Relaxed structures from a DFT study of Pt on Ti's site in BaTiO3 (R3m)

They can include metastable forms and reference structures, such as a clean host or a free molecule. Learned potentials proposed many of the starting structures, and made any amorphous part.

A periodic cell (Ba12O36PtTi11, charge +4, net moment 4 μB), relaxed in DD-RSH-CAM with forces of up to 0.19 eV/Å left:
60
Lattice="-5.6797 6.5584 -4.6628 2.8399 8.198 4.6628 5.6797 6.5584 -4.6628" pbc="T T T"
O -2.782 9.865 -6.899
O 2.878 9.742 -6.847
O -1.365 12.299 -6.849
O 1.374 12.333 -6.807
O -0.03 14.629 -6.837
Ti 2.901 8.288 -5.839
Pt -0.002 13.093 -5.661
O -2.789 6.569 -4.575
O 1.416 9.005 -4.585
O 4.275 9.003 -4.578
Ba 2.829 11.472 -4.612
O -1.439 13.919 -4.574
O 4.146 14.058 -4.564
Ba -0.035 16.347 -4.641
O 2.811 16.409 -4.596
O 1.429 18.781 -4.585
O 2.93 6.435 -4.495
O -1.352 9.066 -4.546
O 0.007 11.462 -4.55
O 1.352 13.928 -4.533
Ti 5.693 9.975 -3.673
Ti -0.007 9.729 -3.553
Ti 2.951 14.642 -3.337
Ba -2.821 8.232 -2.356
O -0.01 8.223 -2.279
Ba 2.786 8.18 -2.337
O 4.207 10.658 -2.26
O 7.06 10.675 -2.286
O -2.871 13.097 -2.253
Ba -0.03 13.102 -2.315
O 2.851 13.116 -2.268
Ba 5.675 13.141 -2.332
O 4.258 15.545 -2.25
O 1.425 15.655 -2.269
Ba 2.903 17.985 -2.31
O -1.45 5.788 -2.228
O 1.311 5.788 -2.22
O -1.518 10.67 -2.173
O 1.473 10.675 -2.223
O -1.325 15.644 -2.229
Ti -0.025 6.546 -1.31
Ti 2.842 11.364 -1.26
Ti -2.923 11.528 -1.333
Ti 0.04 16.397 -1.305
Ba -2.786 14.772 -0.101
Ba 2.825 4.921 0.007
Ba -0.024 9.874 0.011
Ba 2.898 14.745 0
O 1.338 2.54 0.116
O -0.049 4.949 0.059
O 1.438 7.432 0.091
O 2.841 9.817 0.06
O 1.431 12.33 0.074
O 4.318 12.272 0.068
O -1.347 12.409 0.199
Ti 5.673 12.986 0.987
Ti 0.126 13.156 0.977
Ti 2.7 8.239 1.089
Ba 2.876 11.469 2.311
O 1.453 9.008 2.374

A periodic cell (Ba12O36PtTi11, charge +4, net moment 4 μB), relaxed in HSE06 with forces of up to 0.14 eV/Å left:
60
Lattice="-5.6797 6.5584 -4.6628 2.8399 8.198 4.6628 5.6797 6.5584 -4.6628" pbc="T T T"
Ba 0.025 9.859 -6.951
O -2.82 9.813 -6.889
O 2.842 9.767 -6.851
O -1.34 12.315 -6.866
O 1.354 12.327 -6.868
O -0.008 14.675 -6.89
Ti 2.906 8.327 -5.772
Pt -0.006 13.109 -5.779
Ba -2.825 11.468 -4.673
O -1.375 13.883 -4.677
O 1.305 13.886 -4.676
O -2.818 6.535 -4.564
Ba 0.016 6.519 -4.628
Ba -5.655 6.561 -4.64
O 1.413 9.023 -4.564
O 4.249 9.021 -4.603
O 0.005 11.527 -4.636
Ba 2.836 11.503 -4.636
O 4.138 14.07 -4.567
O 2.81 16.359 -4.583
O 1.428 18.813 -4.573
O 2.881 6.478 -4.537
O -1.347 9.048 -4.538
Ti 5.727 9.93 -3.618
Ti -0.011 9.666 -3.494
Ti 3.004 14.715 -3.265
Ba -2.861 8.191 -2.341
O 0.009 8.226 -2.267
Ba 2.848 8.164 -2.312
O 7.102 10.699 -2.277
O -2.826 13.119 -2.271
Ba -0.007 13.104 -2.327
O 2.831 13.128 -2.275
Ba 5.689 13.113 -2.303
O 1.414 15.609 -2.293
O -1.381 5.784 -2.208
O 1.365 5.779 -2.213
O -1.477 10.678 -2.215
O 1.461 10.687 -2.232
O 4.206 10.669 -2.249
O -1.359 15.601 -2.248
O 4.244 15.552 -2.232
Ti -0.003 6.513 -1.276
Ti 2.83 11.354 -1.252
Ti -2.86 11.54 -1.323
Ti 0.005 16.385 -1.32
Ba 5.654 9.818 -0.017
Ba -0.018 9.872 0.021
O 1.344 2.522 0.105
O -0.027 4.928 0.094
O 1.459 7.432 0.126
O 2.848 9.82 0.069
O -1.37 12.332 0.106
O 1.398 12.318 0.095
O 4.315 12.3 0.084
Ti 5.67 13.047 1.007
Ti 0.04 13.114 0.989
Ti 2.657 8.274 1.19
Ba 2.864 11.491 2.314
O 1.439 9.022 2.389

A periodic cell (Ba12O36PtTi11, charge +3, net moment 1 μB), relaxed in HSE06 with forces of up to 0.20 eV/Å left:
60
Lattice="-5.6797 6.5584 -4.6628 2.8399 8.198 4.6628 5.6797 6.5584 -4.6628" pbc="T T T"
Ba -0.009 9.837 -6.994
O -2.845 9.817 -6.887
O 2.843 9.765 -6.85
O -1.345 12.346 -6.85
O 1.388 12.345 -6.851
O 1.443 17.24 -6.885
O 0.003 14.674 -6.846
Pt 0.017 13.127 -5.753
Ba -5.673 6.557 -4.66
Ba 2.841 11.482 -4.662
O 0.009 11.566 -4.653
O 2.826 6.526 -4.562
O 1.403 9.023 -4.575
O 4.303 9.036 -4.555
Ba -2.835 11.457 -4.64
O -1.348 13.911 -4.614
O 1.387 13.916 -4.614
O 4.202 13.979 -4.559
O -2.833 6.521 -4.536
O -1.349 9.072 -4.544
O 2.84 16.35 -4.54
Ti 5.682 9.904 -3.651
Ti 0.006 9.641 -3.461
Ti 2.954 14.839 -3.531
Ba -2.845 8.198 -2.33
O 0.008 8.221 -2.277
Ba 2.85 8.198 -2.312
O 1.446 10.672 -2.271
O 4.228 10.67 -2.251
Ba -0.005 13.132 -2.314
Ba 5.68 13.114 -2.329
O 4.269 15.581 -2.258
O -1.357 5.764 -2.217
O 1.396 5.779 -2.217
O -1.445 10.683 -2.241
O -2.826 13.078 -2.232
O 2.832 13.062 -2.238
O -1.378 15.599 -2.211
O 1.384 15.596 -2.235
Ti 0.01 6.471 -1.255
Ti -2.835 11.486 -1.296
Ti 2.836 11.47 -1.33
Ti 0 16.397 -1.294
Ti 5.642 16.436 -1.205
Ba -0.001 9.865 -0.012
Ba 5.672 9.856 0.01
Ba 2.827 14.722 -0.024
O 1.37 2.515 0.13
O -0.002 4.931 0.06
O 1.464 7.402 0.115
O 2.85 9.762 0.11
O -1.378 12.314 0.126
O 1.381 12.305 0.098
O 4.282 12.306 0.082
O 7.061 12.34 0.134
Ti 0.029 13.103 1.01
Ti 5.62 13.081 1.003
Ti 2.683 8.272 1.164
Ba 2.845 11.458 2.302
O 1.418 9.012 2.4

A periodic cell (Ba12O36PtTi11, charge +4, net moment 4 μB), relaxed in DD-RSH-CAM with forces of up to 0.15 eV/Å left:
60
Lattice="-5.6797 6.5584 -4.6628 2.8399 8.198 4.6628 5.6797 6.5584 -4.6628" pbc="T T T"
O 2.887 9.764 -6.857
O -2.782 9.875 -6.937
O 1.41 17.18 -6.928
O -1.359 12.314 -6.819
O 1.367 12.338 -6.813
O -0.038 14.631 -6.823
Ti 2.926 8.311 -5.827
Pt 0.011 13.102 -5.654
O -2.801 6.556 -4.575
O 1.42 8.99 -4.604
O 4.255 8.997 -4.591
O -1.342 9.073 -4.552
O 0.038 11.46 -4.555
Ba 2.846 11.499 -4.613
O 1.394 13.939 -4.553
O 4.241 13.977 -4.627
O 2.816 16.382 -4.568
O 2.932 6.399 -4.505
O -1.416 13.897 -4.539
O 1.406 18.835 -4.533
Ti -0.002 9.78 -3.576
Ti 5.7 9.988 -3.649
Ti 2.966 14.842 -3.537
Ba -2.826 8.226 -2.372
O 1.371 5.742 -2.272
O -0.001 8.179 -2.277
Ba 2.784 8.232 -2.314
O 4.245 10.653 -2.268
Ba -0.004 13.124 -2.323
O 2.852 13.058 -2.264
Ba 5.667 13.159 -2.323
O 4.228 15.547 -2.327
Ba 2.906 17.976 -2.312
O -1.416 5.786 -2.229
O -1.451 10.648 -2.248
O 1.471 10.656 -2.245
O -1.344 15.636 -2.212
O 1.39 15.635 -2.242
O -2.888 13.007 -2.138
Ti -0.09 6.613 -1.28
Ti -2.833 11.391 -1.312
Ti 2.84 11.484 -1.334
Ti 0.03 16.386 -1.294
Ba -2.785 14.772 -0.076
Ba 2.844 14.78 -0.069
Ba 2.807 4.938 0.031
Ba 5.631 9.818 0.033
Ba 0.01 9.872 -0.004
O 1.338 2.526 0.122
O -0.019 4.922 0.061
O 1.458 7.404 0.1
O 2.839 9.763 0.11
O 1.424 12.318 0.062
O 4.244 12.291 0.09
O -1.337 12.36 0.193
Ti 0.118 13.122 0.974
Ti 2.712 8.261 1.094
Ti 5.408 13.105 1.157
Ba 2.834 11.452 2.331
O 1.432 9.008 2.401

A periodic cell (Ba12O36PtTi11, charge +3, net moment 3 μB), relaxed in DD-RSH-CAM with forces of up to 0.16 eV/Å left:
60
Lattice="-5.6797 6.5584 -4.6628 2.8399 8.198 4.6628 5.6797 6.5584 -4.6628" pbc="T T T"
O 2.866 9.765 -6.865
O -2.824 9.854 -6.875
O 1.433 17.245 -6.91
O -1.375 12.32 -6.82
O 1.365 12.327 -6.822
O -0.013 14.676 -6.823
Ti 2.847 8.311 -5.846
Pt -0.008 13.11 -5.682
O -2.807 6.552 -4.556
O 1.423 9.005 -4.611
O 4.251 9.028 -4.599
O 0.028 11.484 -4.564
Ba 2.827 11.497 -4.618
O -1.415 13.895 -4.556
O 1.384 13.939 -4.565
O 4.211 13.981 -4.58
O 2.838 16.343 -4.557
Ba 0.006 16.379 -4.619
O 1.391 18.835 -4.552
O 2.886 6.467 -4.497
O -1.36 9.071 -4.542
Ti 5.647 9.957 -3.655
Ti -0.029 9.74 -3.529
Ti 2.972 14.821 -3.546
Ba -2.817 8.25 -2.331
O -0.005 8.225 -2.3
Ba 2.783 8.2 -2.323
O 4.26 10.616 -2.267
Ba -0.006 13.121 -2.322
Ba 5.687 13.152 -2.341
O 4.259 15.558 -2.286
Ba 2.857 17.976 -2.339
O -1.435 5.784 -2.227
O 1.324 5.78 -2.226
O -1.455 10.677 -2.234
O 1.482 10.655 -2.246
O 2.862 13.034 -2.248
O -2.839 13.058 -2.201
O -1.354 15.624 -2.209
O 1.384 15.627 -2.216
Ti -0.02 6.533 -1.297
Ti -2.879 11.475 -1.29
Ti 2.852 11.454 -1.32
Ti 0.024 16.379 -1.285
Ba 2.812 4.923 0.039
Ba -0.002 9.872 -0.016
Ba 2.879 14.748 -0.044
O -0.031 4.928 0.054
O 1.454 7.41 0.093
O 2.855 9.773 0.103
O 1.423 12.316 0.069
O 4.298 12.271 0.064
O 1.318 2.497 0.177
O -1.353 12.38 0.191
Ti 5.637 13.016 0.996
Ti 0.115 13.137 0.986
Ti 2.705 8.266 1.112
Ba 2.858 11.459 2.312
O 1.441 9.001 2.381
Ba 2.846 8.199 4.571
